Task: estimate the HSE06 result for cubic MoFeCoPb (space group No. 216) (on the lattice of CrFeCoPb).
Answer: net spin moment 1.44 μB per atom

Task: estimate the MACE-MPA-0 (machine-learned potential) result for orthorhombic barium yttrium oxide (space group No. 63).
Answer: min. optical phonon freq. at Γ (imag. as negative) 49.69 cm^-1

Q: What does r2SCAN+rVV10 give for monoclinic NbWSe₄ (space group No. 10) (on the lattice of NbWS4) (remark: without LO-TO splitting)?
A: The highest phonon wavenumber at q = 0 (without LO–TO splitting) is 327 cm^-1.

Q: What does OFR2 give for Hf2GaN (space group R3m) (at 10 GPa)?
A: The average DOS within approximately ±0.2 eV of the Fermi level is 0.326 states/eV per atom and the ⟨vF⟩ is 5.360 10⁵ m/s.

Task: estimate the r2SCAN+D3(BJ) result for monoclinic Ta₂CSeS (space group No. 8).
Answer: average DOS within approximately ±0.4 eV of the Fermi level 0.216 states/eV per atom and maximum zone-centre vibrational frequency of the computational cell 634.1 cm^-1

Task: estimate the HSE06 result for cubic Mg₆HfO₈ (space group No. 225) (on the lattice of Mg6GeO8).
Answer: calculated lowest direct bandgap 6.833 eV

Task: estimate the PBEsol result for orthorhombic TiCoZn (space group No. 63) (on the lattice of ZrCoZn).
Answer: average DOS within approximately ±0.2 eV of the Fermi level 0.586 states/eV per atom

Q: What does r2SCAN+SOC give for Cs2ZnGeTe4 (space group I-42m)?
A: The average volume per atom is 38.0 Å^3/atom.

Task: estimate the PBEsol result for La2LuAlS6 (space group R3) (remark: without LO-TO splitting).
Answer: highest phonon wavenumber at q = 0 (without LO–TO splitting) 368 cm^-1

Q: What does HSE06+D3(BJ) give for SnPt2S2Se4 (space group C2/m)?
A: The formation energy from the elements is -0.52 eV/atom.

Task: estimate the MVS result for hexagonal MgGeSe₂ (space group No. 186).
Answer: directional harmonic mean hole mass ⟨1/mh*⟩⁻¹ 0.813 m0

Task: estimate the r2SCAN result for V5In (space group Cmmm) (on the lattice of V5Al).
Answer: average DOS within approximately ±0.2 eV of the Fermi level 0.746 states/eV per atom, unscreened plasma energy averaged over polarisation directions 3.499 eV and ρ0λ averaged over transport directions 12.53 10⁻¹⁶ Ω m²

Task: estimate the PBEsol result for tetragonal PtPd₂Ga (space group No. 123) (remark: without LO-TO splitting).
Answer: highest phonon wavenumber at q = 0 (without LO–TO splitting) 226 cm^-1

Task: estimate the SG4 result for rhombohedral lanthanum aluminium oxide (space group No. 167) (-4.5% biaxial strain in the (0001) plane) (remark: without LO-TO splitting).
Answer: highest phonon wavenumber at q = 0 (without LO–TO splitting) 791 cm^-1

Task: estimate the r2SCANh result for ZnAl2GeN4 (space group I-42m).
Answer: calculated band gap 4.12 eV

Task: estimate the PBEsol result for monoclinic Be₂Si₂P₃Sb (space group No. 5).
Answer: bulk elastic modulus 87 GPa

Q: What does r2SCAN+rVV10 give for tetragonal LaCoSi (space group No. 109)?
A: The average volume per atom is 19.9 Å^3/atom.

Q: What does PBEsol give for tetragonal CaSc₂Ru (space group No. 123)?
A: The min. optical phonon freq. at Γ (imag. as negative) is 77.94 cm^-1.

Q: What does PBEsol give for orthorhombic MgCd₂ZnO₄ (space group No. 25) (remark: without LO-TO splitting)?
A: The highest phonon wavenumber at q = 0 (without LO–TO splitting) is 513 cm^-1.

Task: estimate the PET-MAD-S 1.6 (machine-learned potential) result for cubic MgMo₂O₄ (space group No. 227).
Answer: average volume per atom 11.1 Å^3/atom

Q: What does PBEsol give for rhombohedral Al₅N₂P₂As (space group No. 160) (-2% uniaxial strain along [1-100]) (remark: without LO-TO splitting)?
A: The highest phonon wavenumber at q = 0 (without LO–TO splitting) is 700 cm^-1.

Q: What does r2SCAN give for Mg2SSe (space group P-4m2) (+1.2% uniaxial strain along [001])?
A: The calculated lowest direct bandgap is 3.451 eV.

Q: What does WC give for tetragonal Hf₂N₂O (space group No. 139)?
A: The formation energy from the elements is -2.48 eV/atom.

Q: What does AM05 give for tetragonal MgAg₂SnSe₄ (space group No. 121) (+0.5% biaxial strain in the (100) plane)?
A: The ΔE vs. the undeformed cell is 0.155 meV atom⁻¹ and the average of the two in-plane principal stresses (tension taken as positive) is 0.187 GPa.

Task: estimate the HSE06 result for tetragonal InSn₇ (space group No. 121) (remark: without LO-TO splitting).
Answer: highest phonon wavenumber at q = 0 (without LO–TO splitting) 147 cm^-1

Q: What does N12 give for cubic GaY₂Ag (space group No. 225)?
A: The average DOS within approximately ±0.2 eV of the Fermi level is 0.743 states/eV per atom and the ⟨vF⟩ is 2.542 10⁵ m/s.

Task: estimate the LDA result for tetragonal thallium lead triiodide (space group No. 140).
Answer: average volume per atom 41.9 Å^3/atom
As measured, TlPbI3 (Cmcm) has a volume of 40.81 Å³/atom (diffraction).

Task: estimate the PET-MAD-S 1.6 (machine-learned potential) result for hexagonal Sc₃In₄Si₂ (space group No. 189).
Answer: arithmetic mean of the Voigt and Reuss shear moduli 19.74 GPa, VRH-averaged elastic modulus E 54.39 GPa, C11 106.9 GPa, C12 70.87 GPa, C13 50.54 GPa and C33 110.9 GPa

Q: What does PBEsol give for wurtzite cadmium monosulfide (-1% uniaxial strain along [1-100])?
A: The calculated lowest direct bandgap is 1.058 eV.
As measured, unstrained CdS (greenockite, P63mc) has a band gap of 2.4 eV.

Task: estimate the HSE06 result for tetragonal Mg₃Cu₂In (space group No. 123).
Answer: min. optical phonon freq. at Γ (imag. as negative) 58.95 cm^-1

Q: What does PBEsol+D3(BJ) give for monoclinic Ga₂Se₂S (space group No. 8)?
A: The calculated lowest direct bandgap is 1.035 eV.

Task: estimate the HSE06 result for orthorhombic MgCd₂Sc₆Zn₃ (space group No. 65).
Answer: average DOS within approximately ±0.4 eV of the Fermi level 0.583 states/eV per atom and energy of mixing ΔE_mix (reference states: MgSc₂Zn and CdSc₂Zn, both in space group P4/mmm) -3.998 meV atom⁻¹